Y3Sb2Te in Immm | Meep, on r2SCAN+rVV10 | extinction ratio of the wire-grid polariser at a wavelength of 193 nm 21.3 dB | transmittance of the wire-grid polariser at a wavelength of 193 nm 29 %
double perovskite Sr2YSbO6, (001) surface plane | r2SCAN | surface formation energy 1.2 J/m²
orthorhombic LaRhGa2 in No. 63 | r2SCAN | magnetization M 0.0 μB/atom
orthorhombic Sc3SbTe2 in No. 71 | r2SCAN+rVV10 | compression modulus 69 GPa
rhombohedral CdIn4As4Se in No. 160 | r2SCAN | magnetization M 0.0 μB/atom
anticotunnite Cs2Se, (110) surface plane | r2SCAN+rVV10 | surface formation energy 0.3 J/m²
tetragonal Tb2CuAl in No. 123 | r2SCAN | D_calc 7.64 g/cm³ | ΔE vs. competing phases 36 meV per atom | DOS(EF) 0.66 per eV per atom
YScO3 in Pnma | r2SCAN | static dielectric constant ε0 26; vs experiment: YScO3 (amorphous): static permittivity 17 (film)
orthorhombic Fe5Ir in No. 65, (110) surface plane | r2SCAN | surface formation energy 2.6 J/m²
mu-Nb6Co7 in No. 166 | r2SCAN (remark: the magnetic order is undecided) | site magnetic moment (max.) 1.90 μ_B | μ_0M_s 0.00 T | absolute DOS spin polarization at EF 0.00 % | energy of the lowest non-ferromagnetic order relative to the ferromagnetic state -4 meV per magnetic atom
C-type GaP3O9 | r2SCAN | high-frequency dielectric constant 2.64 | lowest optical phonon frequency at Γ 60 cm⁻¹ | highest optical phonon frequency for q → 0 including the nonanalytic term 1340 cm⁻¹ | average polar-mode frequency ⟨ω⟩ 309 cm⁻¹
sulvanite-type Cu3TaTe4, element: Te | PBEsol, harmonic | PBEsol rms displacement of Te along one axis at 298 K 0.1041 Å
rhombohedral Zr2PS in No. 160 | r2SCAN | volume 18 Å³/atom
tetragonal TaIr8 in No. 139 | PBEsol | electron-phonon resistivity ρe-ph at 300 K in the lowest-resistivity direction (SOC included) 17.12 μΩ·cm | electrical resistivity anisotropy ratio (max/min) including spin-orbit coupling 1.51 | phonon-limited resistivity at 77 K from the Ziman formula, including spin-orbit coupling 3.42 μΩ·cm | temperature coefficient of the phonon-limited resistivity at 300 K with spin-orbit coupling 0.359 % per K | Drude scattering time τ at 300 K (with SOC) 9.1 fs | plasma frequency (PBEsol+SOC) 4.94 eV
NaScGe2O6 pyroxene | r2SCAN | heat of formation -2.4 eV atom⁻¹
Cu2MgGeTe4 in I-42m | r2SCAN | λ (r2SCAN, 0.1 holes/atom) 0.27 | ω_log (r2SCAN, 0.1 holes/atom) 9.3 meV | r2SCAN superconducting transition temperature from anisotropic theory with 0.1 holes per atom 0.0 K | r2SCAN superconducting transition temperature at a doping of 0.1 holes per atom 0.0 K
cubic CaGa5O8 in No. 216 | r2SCAN | D_calc 5.40 g/cm³ | ΔE vs. competing phases 155 meV per atom | cohesive energy Ec 4.86 eV atom⁻¹ | DOS(EF) 0.10 per eV per atom
MgSnN2 in Pna21 | phonons at Γ and the response to a field (r2SCAN) | static dielectric constant used in AMSET 9.6 | effective PO phonon energy ħω_PO 81 meV
Sc4C3 in I-43d | r2SCAN | compression modulus 119 GPa; vs experiment: bulk modulus 157 GPa
zinc blende CdS in No. 216 | r2SCANh (remark: without LO-TO splitting) | highest-frequency Γ mode without LO–TO splitting 230 cm⁻¹; vs experiment: CdS (F-43m): highest zone-centre phonon 246 cm⁻¹ (film, 4.1 nm, 100 K, in situ resonant Raman)
wurtzite MgO | HSE06 | volume 12 Å³/atom; vs experiment: MgO (Fm-3m): volume 9.34 Å³/atom (diffraction)
tetragonal Hg2CdZnS4 in No. 121 | r2SCAN's bands fitted to HSE06's (with spin-orbit coupling) | band gap used in the calculation (HSE06 with spin-orbit coupling) 1.42 eV
monoclinic K3Ca2SbO6 in No. 12 | r2SCAN0 | volume 15 Å³/atom
cubic In3GaO6 in No. 206, temperature: 300, mass of: Ga, mass: 50.9 | Boltzmann equation in PET-MAD, on a structure that the potential relaxed and DFT didn't, with Ga's mass set to 50.9 | proportion of lattice thermal conductivity due to intermode tunnelling at 300 K (Boltzmann transport, ML interatomic potential, modified mass for one element) 12.73 % | Γ_4ph/Γ_total of heat-carrying modes (300 K, MLIP-based BTE, modified mass for one element) 3.0 % | phonon mean free path at 50% cumulative lattice thermal conductivity at 300 K (BTE, machine-learning potential, one element's mass changed) 69.2 nm | lattice thermal conductivity along the a axis at 300 K from the Boltzmann transport equation using a machine learning interatomic potential, with the mass of one element altered 7.42 W/m-K | lattice thermal conductivity along the b axis at 300 K from the Boltzmann transport equation using a machine-learning potential with the atomic mass of one element changed 7.42 W/m-K | c-axis κL at 300 K (MLIP, phonon BTE, one element's mass modified) 7.42 W/m-K